Computed values

Formula & Space group & System & observed & Functional & Remark & Result \\
\hline
K$_2$PdF$_4$ (potassium tetrafluoropalladate(II)) & P4/mmm & $\mathrm{V_{F}}^{0}$, calculated in a cell of 28 atoms & - & HSE06 & doubtful & calculated maximum gap around the Fermi energy 2.863 eV \\
Cs$_3$Bi$_2$Cl$_9$ (cesium nonachlorodibismuthate) & P321 & $\mathrm{Sb_{Bi}}$, 1 out of 4 & undoped Cs3Bi2Cl9 (Pnma): optical gap = 3.02 eV (UV-vis absorption) & HSE06 & - & calculated maximum gap around the Fermi energy 3.732 eV; calculated electronic gap between occupied and empty levels 3.732 eV \\
Pb$_2$HgS$_2$I$_2$ & C2/m & $\mathrm{V_{Pb}}^{0}$, calculated in a cell of 35 atoms & - & r²SCAN+rVV10 & - & calculated maximum gap around the Fermi energy 2.232 eV; calculated electronic gap between occupied and empty levels 0.000 eV \\
Chevrel-phase Mo$_3$Se$_4$ & - & $\mathrm{Te_{Se}}$ (3-fold site), 6.25% Te doping & undoped Mo3Se4 (Chevrel phase, R-3): band gap = 0 eV (a metal, no gap) & HISS & - & calculated maximum gap around the Fermi energy 1.570 eV; calculated electronic gap between occupied and empty levels 0.112 eV \\
In$_2$Al$_2$PAs$_3$ & P3m1 & $\mathrm{As_{In}}^{0}$ (site 2 of 2), calculated in a cell of 32 atoms & - & HSE06 & - & calculated maximum gap around the Fermi energy 0.674 eV; calculated electronic gap between occupied and empty levels 0.674 eV \\
In$_2$Ga$_3$P$_3$As$_2$ & R3m & $\mathrm{V_{Ga}}^{0}$ (site 3 of 3), calculated in a cell of 40 atoms & - & MGGAC & - & calculated maximum gap around the Fermi energy 1.425 eV; calculated electronic gap between occupied and empty levels 0.000 eV \\
Al2BiSbO8 & Cmmm & - & - & HSE06 & doubtful & calculated maximum gap around the Fermi energy 2.108 eV \\
Ga$_2$Te$_2$BrI & Cm & $\mathrm{He_{i}}^{0}$, calculated in a cell of 36 atoms & - & r²SCAN+D3(BJ) & - & calculated maximum gap around the Fermi energy 1.222 eV; calculated electronic gap between occupied and empty levels 1.222 eV \\
Cd3ZnS2Se2 & Cmm2 & - & - & r²SCAN0 & - & calculated maximum gap around the Fermi energy 2.838 eV; calculated electronic gap between occupied and empty levels 2.838 eV \\
Ba5Ta4O15 & P-3m1 & H substituting for O (site 3 of 3), 1 in 15 & undoped Ba5Ta4O15 (layered perovskite type, P-3m1): band gap = 3.9 eV (powder) & DD-r²SCANH & - & calculated maximum gap around the Fermi energy 3.954 eV; calculated electronic gap between occupied and empty levels 0.000 eV; net spin magnetization integrated over the cell 1 Bohr magnetons; maximum site-projected spin moment 0.459 Bohr magnetons \\
Ag$_2$SnTe$_3$ & Fdd2 & $\mathrm{I_{Te}}$ (site 1 of 3), 1 out of 12 & undoped Ag2SnTe3 (phase not stated): band gap = 0.08 eV (electrical) & HSE06 & - & calculated maximum gap around the Fermi energy 0.387 eV; calculated electronic gap between occupied and empty levels 0.000 eV \\
WMoS$_3$Se & Imm2 & $\mathrm{V_{S}}^{0}$ (site 3 of 3), calculated in a cell of 24 atoms & - & DD-RSH-CAM & - & calculated maximum gap around the Fermi energy 0.612 eV; calculated electronic gap between occupied and empty levels 0.612 eV \\
wolframite-type scandium orthoniobate & - & $\mathrm{Cd_{Nb}}$, 1 out of 4 & undoped ScNbO4 (monoclinic wolframite-type, P2/c): band gap = 4.8 eV (powder, UV-vis diffuse reflectance) & r²SCANh & - & calculated maximum gap around the Fermi energy 2.795 eV; calculated electronic gap between occupied and empty levels 0.705 eV; net spin magnetization integrated over the cell 3 Bohr magnetons; maximum site-projected spin moment 0.827 Bohr magnetons \\
NaYCo4O8 & F-43m & Pt substituting for Co, 1 in 8 & - & GGA-PBEsol & doubtful: the moment doesn't fit the electron count, so bands are partly filled on this k-mesh & calculated maximum gap around the Fermi energy 0.682 eV; calculated electronic gap between occupied and empty levels 0.000 eV \\
Bi$_4$Ta$_2$O$_{11}$ & P$\bar{1}$ & $\mathrm{Ru_{Ta}}$ (site 2 of 2), 1 out of 4 & - & GGA-PBEsol & doubtful & calculated maximum gap around the Fermi energy 1.178 eV \\
Na$_2$TlInS$_4$ & P2/m & - & - & HSE06 & - & calculated maximum gap around the Fermi energy 1.588 eV; calculated electronic gap between occupied and empty levels 1.588 eV \\
Sr2AlO3H & I4mm & - & - & SCAN0 & - & calculated maximum gap around the Fermi energy 6.287 eV; calculated electronic gap between occupied and empty levels 6.287 eV \\
In3GaAl2P6 & Pm & neutral P vacancy (site 5 of 6), 24-atom cell & - & HSE06 & doubtful: a missing or small moment may come from starting with too little spin, or none & calculated maximum gap around the Fermi energy 0.958 eV; calculated electronic gap between occupied and empty levels 0.000 eV; net spin magnetization integrated over the cell 0.000 Bohr magnetons; maximum site-projected spin moment 0.000 Bohr magnetons \\
Y$_4$Al$_4$O$_{11}$ & Pm & $\mathrm{Zr_{Y}}$ (site 1 of 4), 1 out of 8 & - & HISS & - & calculated maximum gap around the Fermi energy 3.447 eV; calculated electronic gap between occupied and empty levels 2.530 eV; net spin magnetization integrated over the cell 1 Bohr magnetons; maximum site-projected spin moment 0.559 Bohr magnetons \\
tetradymite (Bi$_2$Te$_2$S) & - & $\mathrm{As_{Te}}$, 1 out of 14 & undoped Bi2Te2S (R-3m): band gap = 0.22 eV (polycrystal, from the Seebeck coefficient against temperature) & HSE06+D3(BJ) & - & calculated maximum gap around the Fermi energy 0.380 eV; calculated electronic gap between occupied and empty levels 0.000 eV \\
AuInTe$_2$ & - & two-dimensional (2D) nanosheet & - & GGA-PBEsol & - & calculated maximum gap around the Fermi energy 1.603 eV; calculated electronic gap between occupied and empty levels 1.603 eV \\
Ba$_2$WO$_5$ & Pnma & $\mathrm{Ti_{W}}$, 1 out of 4 & undoped Ba2WO5 (Pnma): band gap = 3.9 eV (powder, UV-vis diffuse reflectance) & r²SCAN & - & calculated maximum gap around the Fermi energy 2.032 eV; calculated electronic gap between occupied and empty levels 0.939 eV \\
BaLa$_2$S$_4$ & Cmcm & $\mathrm{F_{i}}^{0}$, calculated in a cell of 28 atoms & - & r²SCAN+D4 & doubtful: the moment doesn't fit the electron count, so bands are partly filled on this k-mesh & calculated maximum gap around the Fermi energy 1.931 eV; calculated electronic gap between occupied and empty levels 0.000 eV \\
NaMnO$_4$ (sodium manganate(VII)) & P2$_1$/c & - & - & B3LYP & - & calculated maximum gap around the Fermi energy 3.519 eV; calculated electronic gap between occupied and empty levels 3.519 eV \\
Mg3Cd3S4Te2 & P3m1 & I substituting for Te (next to 1 Cd and 3 Mg), 1 in 8 & - & HSE06 & doubtful: the run may have ended in a false, metastable or unconverged electronic or spin state & calculated maximum gap around the Fermi energy 0.689 eV; calculated electronic gap between occupied and empty levels 0.000 eV; net spin magnetization integrated over the cell 0.000 Bohr magnetons; maximum site-projected spin moment 0.000 Bohr magnetons \\
KClF$_6$ & R$\bar{3}$ & - & - & r²SCAN0 & - & calculated maximum gap around the Fermi energy 5.321 eV; calculated electronic gap between occupied and empty levels 5.321 eV \\
Hf$_3$SiO$_8$ & P$\bar{4}$3m & - & - & r²SCANh & - & calculated maximum gap around the Fermi energy 5.684 eV; calculated electronic gap between occupied and empty levels 5.684 eV \\
Sb$_2$Se$_2$Te & R3m & - & - & MN12-L & - & calculated maximum gap around the Fermi energy 0.556 eV; calculated electronic gap between occupied and empty levels 0.556 eV \\
In$_2$Al$_3$As$_3$Sb$_2$ & Imm2 & - & - & AM05 & - & calculated maximum gap around the Fermi energy 0.463 eV; calculated electronic gap between occupied and empty levels 0.463 eV \\
ilmenite-type CuVO$_3$ & R$\bar{3}$ & $\mathrm{Fe_{V}}$, 1 out of 8 & - & HSE06 & doubtful & calculated maximum gap around the Fermi energy 0.301 eV \\
MgPd3O6 & Cmmm & - & - & HLE17 & - & calculated maximum gap around the Fermi energy 0.448 eV; calculated electronic gap between occupied and empty levels 0.448 eV \\
MgCdZn$_8$Te$_{10}$ & P1 & $\mathrm{V_{Zn}}^{0}$ (site 2 of 8), calculated in a cell of 40 atoms & - & DD-r²SCANH & - & calculated maximum gap around the Fermi energy 1.742 eV; calculated electronic gap between occupied and empty levels 0.000 eV \\